Co3N in P6322 was studied in RPBE, where its magnetic moment equals 0.74 μB/atom.

gamma-HMnO2 in P2_1/c (+0.75% shear deformation between [100] and [010]) was studied in PBE (remark: doubtful: the k-points may have missed a band edge, or a crossing of bands), where its theoretical E_g^dir equals 1.129 eV.

Within MACE-MPA-0 (machine-learned potential), monoclinic ZrMoSi4 in P2 is found to have a lowest Γ-point phonon frequency excluding acoustic modes (imaginary reported as negative) of 122.8 cm⁻¹.

Within MACE-MPA-0 (machine-learned potential), trigonal AgInOS in P3m1 (remark: doubtful: it relaxed to a cell whose proportions differ from the given one's by over 8%; without LO-TO splitting) is found to have a maximum zone-center phonon frequency (no LO-TO splitting) of 324 cm⁻¹.

monoclinic ZrTiCl8 in P2 (lattice parameters set to HfZrCl8 values) was studied in LDA, where its theoretical E_g^dir equals 2.413 eV.

Within LAK, orthorhombic ZrNbW2N4 in Pmm2 (remark: doubtful: it includes the strain energy of another functional's geometry) is found to have an E_form of -0.78 eV/atom.

Within PBE, Nb6PtAu in Pm-3 (-2.4% biaxial strain in the (001) plane, other dimensions held) is found to have a DOS within ~0.2 eV of E_F of 1.175 states/eV per atom, a strain energy per atom of 34.16 meV atom⁻¹ and a mean in-plane stress (negative in compression) of -13.07 GPa.

Within PBE, rhombohedral Sn2GeSi in R3m is found to have a cell volume per atom of 29.1 Å^3/atom.

tetragonal B2NAs in P-4m2 (lattice parameters set to B2NP values) was studied in MACE-MPA-0 (machine-learned potential) (remark: doubtful: it relaxed to a cell whose proportions differ from the given one's by over 8%; without LO-TO splitting), where its maximum zone-center phonon frequency (no LO-TO splitting) equals 851 cm⁻¹.

Within PBE, rhombohedral Ga2CS in R3m (+1% axial strain in the [0001] direction) (remark: without LO-TO splitting) is found to have a maximum zone-center phonon frequency (no LO-TO splitting) of 591 cm⁻¹.

In experiments on unstrained CuAlO2 (delafossite, R-3m), the highest zone-centre phonon is 767 cm⁻¹ (powder, Raman spectroscopy). 2H-CuAlO2 in P63/mmc (-3.6% biaxial strain in the (0001) plane) was studied in PBE (remark: without LO-TO splitting), where its maximum zone-center phonon frequency (no LO-TO splitting) equals 859 cm⁻¹.

Within HSE06@PBE, orthorhombic CdZnF4 in Cmmm (under uniaxial strain of -3% in the [100] direction, other dimensions fixed) is found to have a theoretical band gap E_g of 5.37 eV.

Within rev-vdW-DF2, tetragonal NbOCl3 in P4_2/mnm is found to have a hole effective mass (harmonic mean over directions) of 1.759 m_e.

Within PBEsol, hexagonal ZrSi2C3 in P6_3mc (remark: doubtful) is found to have an ε(0) of 18.9.

Al2B3N4P in Imm2 was studied in MACE-MPA-0+D3(BJ) (machine-learned potential) (remark: without LO-TO splitting), where its maximum zone-center phonon frequency (no LO-TO splitting) equals 913 cm⁻¹.

tetragonal HfWO4 in P4/mmm ((110) plane strained biaxially by +2%) was studied in PBEsol, where its DOS within ~0.2 eV of E_F equals 0.779 states/eV per atom, its strain energy per atom equals 13.94 meV atom⁻¹ and its mean in-plane stress (negative in compression) equals 10.90 GPa.

Within PBEsol, AgTlGe2O6 in R-3 (on the lattice of AgInGe2O6) is found to have a theoretical E_g^dir of 0.527 eV.

rhombohedral CdZn3SSe3 in R3m (+2% axial strain in the [1-100] direction) was studied in revTPSS, where its effective mass of electrons equals 0.11 m_e.

triclinic YIn2Ga9N12 in P1 was studied in PBE (remark: doubtful), where its hole effective mass (harmonic mean over directions) equals 0.415 m_e.

Within LDA, ZrTiSi2 in Pmmm (at 4 GPa) (remark: doubtful: the k-mesh, or the interpolation on it, may be too coarse) is found to have a DOS within ~0.2 eV of E_F of 0.491 states/eV per atom and a Fermi-surface average of v_F of 4.927 10⁵ m/s.

Measurements on YSi2 (P6/mmm) find a volume of 17.53 Å³/atom (diffraction). hexagonal YSi2 was studied in PBE, where its cell volume per atom equals 19.2 Å^3/atom.

Within HSE06@PBE, a freestanding sheet of BiSbTe3 is found to have a theoretical E_g^dir of 1.393 eV.

Within PET-MAD-S 1.6 (machine-learned potential), Hf7Nb2 in P-6m2 is found to have an E_form of 0.06 eV/atom.

Within PBE, rhombohedral Pb2CGe in R3m is found to have a volumetric mass density of 7.920 g/cm^3, a nearest-neighbor distance averaged over all atoms of 2.451 angstrom, an a of 4.122 angstrom, a lattice parameter c of 21.33 angstrom and a mean radius of the first coordination shell around the lead site of 2.431 angstrom.